Computed values

MgGaPSe (R3m, #160)
functional: r2SCAN+rVV10
mean atomic volume: 22.9 Å^3/atom

Nb40W8Os16O (P-4m2, #115), ISPIN = 1
functional: r²SCAN
mean atomic volume: 16.6 Å^3/atom

CaSnS2 (R-3m, #166)
functional: r2SCAN+rVV10
mean atomic volume: 23.9 Å^3/atom

ScGaO3 (Pnma)
functional: r²SCAN
mean atomic volume: 10.0 Å^3/atom

Zn2Sn3Ta2O13 (P-1, #2)
functional: r²SCAN
mean atomic volume: 11.8 Å^3/atom

LuSbBr3 (P-3, #147)
functional: vdW-DF3-opt2
mean atomic volume: 33.5 Å^3/atom

CaPtSi (P213)
functional: r²SCAN
mean atomic volume: 21.3 Å^3/atom

Cu9O8(O2) (P-1, #2)
functional: r2SCAN+U+rVV10
mean atomic volume: 9.9 Å^3/atom

LiGdHg2Cd12S16 (Cm, #8)
functional: r2SCAN+rVV10
mean atomic volume: 25.1 Å^3/atom

MoSi2O7 (Ima2, #46)
functional: r2SCAN+U
mean atomic volume: 15.2 Å^3/atom

Heusler Ni2MnIn
functional: r²SCAN
mean atomic volume: 13.7 Å^3/atom
experimental value: volume 14.01 Å³/atom (diffraction)

Li4MgZr3N6 (Cm, #8)
functional: r²SCAN
mean atomic volume: 10.9 Å^3/atom

Ni3Al4O9 (C2/m, #12)
functional: r²SCAN
mean atomic volume: 9.4 Å^3/atom

3R-niobium(IV) sulfide
functional: vdW-DF-cx
mean atomic volume: 18.9 Å^3/atom

Sn2SiSe4 (P2_12_12_1, #19)
functional: r2SCAN+rVV10
mean atomic volume: 28.2 Å^3/atom

ScV2O4 (Fd-3m, #227)
functional: r²SCAN
mean atomic volume: 11.3 Å^3/atom

Ti4SnSb3 (P6_3/mmc, #194)
functional: r²SCAN
mean atomic volume: 22.1 Å^3/atom

Pt3Ge (C2/m)
functional: r²SCAN
mean atomic volume: 15.4 Å^3/atom

Eu2RuH6 (Fm-3m, #225)
functional: r2SCAN+rVV10
mean atomic volume: 11.4 Å^3/atom

LiMg2Hf9N12 (P-3m1, #164)
functional: r²SCAN
mean atomic volume: 11.2 Å^3/atom

HfRe2N6 (I41/amd)
functional: r2SCAN+rVV10
mean atomic volume: 26.7 Å^3/atom

Co15Ni2Pb (Cmcm, #63)
functional: r²SCAN
mean atomic volume: 12.0 Å^3/atom

Pb2YNbO6 (C2/c, #15)
functional: r²SCAN
mean atomic volume: 14.5 Å^3/atom

Mg15Hf16OsN32 (P-4m2, #115)
functional: r2SCANh
mean atomic volume: 11.0 Å^3/atom

orthorhombic lutetium(III) fluoride
functional: r²SCAN
mean atomic volume: 11.6 Å^3/atom

Ce4Sn3 (I-43d, #220)
functional: r2SCAN+rVV10
mean atomic volume: 32.1 Å^3/atom

Lu3Ag3Sb4 (P6_3mc, #186), ISPIN = 1
functional: r²SCAN
mean atomic volume: 25.4 Å^3/atom

LaSe2 (P21/c)
functional: r²SCAN
mean atomic volume: 26.4 Å^3/atom

TlTa6W2Si8N20 (P-6m2, #187)
functional: GGA-PBEsol
mean atomic volume: 12.1 Å^3/atom

Ru15Zn2Al (C2/m, #12)
functional: r²SCAN
mean atomic volume: 13.6 Å^3/atom

LiCa3MnMo3O16 (P-4)
functional: r2SCAN+rVV10
mean atomic volume: 12.4 Å^3/atom

LaRh2Al3 (Cmcm, #63)
functional: r²SCAN
mean atomic volume: 18.4 Å^3/atom